First-principles data

| Crystal | Space group | System | Theory | Remark | Result | experiment |
|---|---|---|---|---|---|---|
| ordered Hf0.5Ti0.5SSe | C2/m | - | TM | doubtful: it includes the strain energy of another functional's geometry | ΔHf -1.41 eV atom⁻¹ | - |
| AlSb | F-43m | -2% uniaxial strain along [111] | DFT-PBEsol | without LO-TO splitting | highest phonon wavenumber at q = 0 (without LO–TO splitting) 318 cm⁻¹ | unstrained AlSb (F-43m): highest zone-centre phonon 319 cm⁻¹ (infrared reststrahlen reflectivity) |
| AlPtGe | F-43m | - | PET-OMAD-S (machine-learned potential) | - | K0 124 GPa | - |
| KAuC2 | P42/mmc | -1.2% biaxial strain in the (001) plane | DFT-PBEsol | - | wavenumber of the lowest-lying optical phonon at the Brillouin zone centre (negative if imaginary) 25.34 cm⁻¹; mean high-frequency relative permittivity 4.446; orientationally averaged refractive index in the long-wavelength limit 2.108; refractive index difference ne − no -0.452 | - |
| ordered InP0.5As0.5 | P-4m2 | - | DFT-PBEsol | - | C44 38.14 GPa; isotropic Poisson ratio (VRH) 0.295; empirically estimated Vickers hardness 4.320 GPa; longitudinal sound velocity vl (polycrystalline) 4.352 km/s; polycrystalline shear wave velocity 2.345 km/s; Debye characteristic temperature from elastic data 260.5 K | - |
| Bi3Ga2AlRb3H3 | R3 | - | TASK | doubtful | hole eff. mass (directional harmonic avg.) 0.107 m₀ | - |
| beta-MoGe2 | I4/mmm | -3.6% uniaxial strain along [100] | PET-MAD-S 1.6 (machine-learned potential) | - | energy relative to the unstrained structure 16.75 meV/atom; uniaxial normal stress (compression negative) -9.964 GPa | - |
| Fe2Pr | Fd-3m | - | MACE-MPA-0 (machine-learned potential) | - | atomic volume 17.5 Å^3/atom | - |
| SnZn2AuLa | I4mm | - | PET-MAD-S 1.6 (machine-learned potential) | - | wavenumber of the lowest-lying optical phonon at the Brillouin zone centre (negative if imaginary) 39.44 cm⁻¹ | - |
| Ti2BiKO6 | P4mm | - | DFT-r2SCAN | without LO-TO splitting | highest phonon wavenumber at q = 0 (without LO–TO splitting) 771 cm⁻¹ | - |
| GaAlMg3Se6 | R3m | +1.5% uniaxial strain along [1-100] | PET-OMAD-S+D3(BJ) (machine-learned potential) | - | wavenumber of the lowest-lying optical phonon at the Brillouin zone centre (negative if imaginary) 16.25 cm⁻¹ | - |
| ordered In0.125Ga0.125Al0.75N | P3m1 | - | vdW-DF3-opt2 | - | ΔHf -1.22 eV atom⁻¹ | - |
| rutile SnO2 | P42/mnm | +1% biaxial strain in the (100) plane | DFT (LDA) | - | wavenumber of the lowest-lying optical phonon at the Brillouin zone centre (negative if imaginary) 46.53 cm⁻¹ | - |
| Al2NiCo | P4/mmm | - | DFT-HSE06 | - | ΔHf -0.69 eV atom⁻¹ | - |
| Ti2CoIr2CuGa2 | P-4m2 | - | DFT-PBEsol | - | wavenumber of the lowest-lying optical phonon at the Brillouin zone centre (negative if imaginary) 79.35 cm⁻¹ | - |
| PtS2Cl2 | C2/m | +1.6% uniaxial strain along [010] | HSE06+D3 | - | lattice constant a 13.81 Å; lattice parameter b 3.641 Å; lattice parameter c 4.282 Å; density 5.146 g/cc; average nearest-neighbour interatomic distance 2.211 Å; shortest S nearest-neighbour distance 2.061 Å | - |
| ordered WNbSi1.5Ge0.5 | Pm | - | DFT-PBEsol | - | wavenumber of the lowest-lying optical phonon at the Brillouin zone centre (negative if imaginary) 71.38 cm⁻¹; EPC constant λ 0.395; electron MFP at 300 K 6.584 nm | - |
| YSeF | C2/m | - | EV93 | - | mean high-frequency relative permittivity 5.203; orientationally averaged refractive index in the long-wavelength limit 2.281 | - |
| half-Heusler SnAuSc | F-43m | -3% uniaxial strain along [001], other dimensions held | HSEsol | - | calculated minimum vertical band gap 1.699 eV | - |
| ordered Sr0.8Ba0.2Te | I4/mmm | - | r²SCAN+rVV10 | - | atomic volume 38.4 Å^3/atom | - |
| Li2NaSeCl | I4mm | - | DFT-HSE06 | - | atomic volume 23.3 Å^3/atom | - |
| IrV | I41/amd | - | DFT-r2SCAN | - | intrinsic resistivity at 300 K 31.8 μΩ cm | - |
| In2Ga2AlAs5 | R3m | - | CAM-B3LYP+SOC | - | calculated VBM–CBM gap 2.84 eV | - |
| RhTiAs | F-43m | +2% uniaxial strain along [111] | DFT (LDA) | - | calculated VBM–CBM gap 0.74 eV | - |
| Ta2SrBa3O9 | P-3m1 | -1.2% biaxial strain in the (10-10) plane | HISS | - | calculated VBM–CBM gap 5.76 eV | - |
| anatase TiO2 | I41/amd | -0.75% uniaxial strain along [100] | DFT-r2SCAN | - | wavenumber of the lowest-lying optical phonon at the Brillouin zone centre (negative if imaginary) 138.0 cm⁻¹; mean high-frequency relative permittivity 6.002; orientationally averaged refractive index in the long-wavelength limit 2.450 | unstrained TiO2 (anatase, I41/amd): electronic permittivity 6.25 (at 600 nm), refractive index 2.55 (visible) |
| ClF | P21/c | - | rVV10 | - | wavenumber of the lowest-lying optical phonon at the Brillouin zone centre (negative if imaginary) 47.93 cm⁻¹ | - |
| NiSnF6 | R-3 | -3% uniaxial strain along [0001] | DFT-HSE06 | - | average transverse strain 1.578 % | - |
| TaInO4 | I41/a | on the lattice of BiTaO4 | DFT-HSE06 | - | wavenumber of the lowest-lying optical phonon at the Brillouin zone centre (negative if imaginary) -63.06 cm⁻¹ | - |
| PdCaGeSi2 | I4mm | - | DFT-HSE06 | - | ΔHf -0.51 eV atom⁻¹ | - |
| ordered Cd0.4Hg0.4Zn0.2S | R3m | - | Stillinger-Weber (force field) | - | shear modulus (VRH average) 32.51 GPa; E_VRH 84.80 GPa; C11 120.8 GPa; C12 48.82 GPa; C13 46.74 GPa; C33 123.7 GPa | - |
| chalcopyrite MgSiAs2 | - | +5.4% shear strain between [001] and [100] | DFT-PBEsol | doubtful | mean high-frequency relative permittivity 10.40; orientationally averaged refractive index in the long-wavelength limit 3.225 | - |